DFT results

MgSnSb2 (R3m) was studied in DFT-PBEsol, where its mean atomic volume equals 34 Å3/atom.
Within HSE06@PBE, BaAl2HfO6 (P4/mmm, tetragonal) is found to have a calculated energy gap of 3.8 eV.
Within DFT-PBEsol, P2Se5 (Fdd2, orthorhombic) is found to have a harmonic mean of the directional hole effective masses of 0.803 m0.
ScInN2 (R-3m, rhombohedral) (+1.5% strain applied along the [0001] axis) was studied in DFT-PBE, where its average transverse strain equals -0.273 %.
Within DFT (LDA), Sn2HfGeSi2N8 (Pm, monoclinic) (biaxially strained by +1.6% in the (001) plane) is found to have a lattice constant a of 8.288 angstrom, a unit cell dimension b of 3.201 angstrom, a cell length c of 8.175 angstrom, a density ρ of 5.735 g/cc, an avg. NN distance rNN of 1.835 angstrom and a smallest first-neighbour distance of germanium of 1.815 angstrom.
Within r²SCAN+rVV10, W3MoS8 (P-6m2) is found to have an enthalpy of formation of -1.0 eV atom⁻¹.
LiAgV2F8 (Cmcm, orthorhombic) was studied in PBE+U, where its maximum local spin moment equals 1.920 μB.
Within DFT-PBEsol, Hf3AuZn2 (P-3m1) is found to have a lattice constant a of 4.662 angstrom, a cell length c of 5.722 angstrom, a density ρ of 13.31 g/cc, an avg. NN distance rNN of 2.835 angstrom, a smallest first-neighbour distance of gold of 2.861 angstrom and a first-shell Au bond distance (max.) of 2.870 angstrom.
Ge2SSe (R-3m, rhombohedral) was studied in DFT-PBEsol, where its enthalpy of formation equals -0.3 eV atom⁻¹.
Ga2AlP2As (P3m1, trigonal) was studied in WC, where its harmonic mean of the directional hole effective masses equals 0.221 m0.
CrMn2Ni3P3 (Amm2, orthorhombic) was studied in DFT-PBEsol, where its lattice constant a equals 3.438 angstrom, its unit cell dimension b equals 9.919 angstrom, its cell length c equals 5.830 angstrom, its density ρ equals 7.197 g/cc, its avg. NN distance rNN equals 2.230 angstrom and its smallest first-neighbour distance of manganese equals 2.308 angstrom.
Within Stillinger-Weber (force field), CdTe (-3% strain applied along the [111] axis) is found to have a mean atomic volume of 34 Å3/atom. In the lab, unstrained CdTe (F-43m) shows a volume of 34.01 Å³/atom (diffraction).
MgZnO2 (P3m1, trigonal) (biaxially strained by +1.6% in the (0001) plane) was studied in rigid-ion Morse (force field), where its strain energy per atom equals 2.429 meV atom⁻¹ and its mean biaxial stress (tension positive) equals 1.850 GPa.
Within rVV10, CrI3 (R-3, rhombohedral) is found to have a density ρ of 5.255 g/cc, an avg. NN distance rNN of 2.753 angstrom, a lattice constant a of 6.938 angstrom, a cell length c of 19.68 angstrom and an average I-site bond length (2 nearest neighbors) of 2.755 angstrom. When it is measured, a = 6.867, c = 19.807 Å (diffraction). When CrI3 (hexagonal) is measured, the density is 5.32 g/cm³.
Within DFT-PBEsol, Cd3CuSn2O8 (Pm) is found to have a density ρ of 7.347 g/cc, an avg. NN distance rNN of 2.105 angstrom, a lattice constant a of 5.573 angstrom, a unit cell dimension b of 3.145 angstrom, a cell length c of 9.886 angstrom and a ∠(a, c) of the conventional cell of 91.65 degrees.
Within DFT-PBEsol, wurtzite-derived ZnSiN2 (uniaxial strain ∥ [100]: +1.5%, transverse dimensions constant) is found to have an avg. NN distance rNN of 1.822 angstrom, a smallest first-neighbour distance of zinc of 2.030 angstrom and a first-shell Zn bond distance (max.) of 2.061 angstrom.
Within DFT-PBEsol, HfTiCSi (R3m, rhombohedral) is found to have a calculated energy gap of 0.0 eV.
Within HSE06@PBE, GeSi2O6 (C2, monoclinic) (biaxially strained by -4.5% in the (001) plane) is found to have a calculated smallest direct gap of 6.912 eV.
CdCuAl4O8 (F-43m, cubic) (biaxially strained by -1% in the (001) plane) was studied in SevenNet-0 (machine-learned potential), where its mean atomic volume equals 10 Å3/atom.
SnPb2SiGe4 (Amm2, orthorhombic) was studied in DFT-PBE (remark: doubtful: the average over energy may be far from the value at the Fermi level itself, and can even change the other way), where its DOS within ~0.2 eV of EF equals 0.122 states/eV per atom.
InGa4Al3Sb8 (R3m, rhombohedral) (biaxially strained by +2.4% in the (10-10) plane) was studied in DFT-PBEsol, where its cell length c equals 87.69 angstrom, its density ρ equals 4.923 g/cc, its avg. NN distance rNN equals 2.684 angstrom, its smallest first-neighbour distance of antimony equals 2.672 angstrom, its first-shell Sb bond distance (max.) equals 2.859 angstrom and its perpendicular strain ε⊥ along the (10-10) normal equals -1.568 %.
Within SevenNet-l3i5 (machine-learned potential), Cu2CdSnO4 (P-3m1, trigonal) (-1% strain applied along the [1-100] axis) is found to have a strain energy per atom of 0.377 meV atom⁻¹ and a longitudinal stress in uniaxial tension (+) or compression (−) of -0.794 GPa.
SrMn4O6 (P-4m2, tetragonal) was studied in PBE+U, where its magnetization M equals 0.0 μ_B/atom.
AlTaO4 (C2/m, monoclinic) (biaxially strained by +0.75% in the (001) plane) was studied in DFT-PBE, where its lattice constant a equals 12.36 angstrom, its unit cell dimension b equals 3.841 angstrom, its cell length c equals 6.490 angstrom, its density ρ equals 6.159 g/cc, its avg. NN distance rNN equals 1.887 angstrom and its smallest first-neighbour distance of oxygen equals 1.823 angstrom. When AlTaO4 (C2/m) is measured, a = 12.135, b = 3.776, c = 6.449 Å (database entry for the structure in Z. Anorg. Allg. Chem. 596, on the paper's own axes). When unstrained AlTaO4 (alumotantite, Pbcn) is measured, the density is 7.47 g/cm³.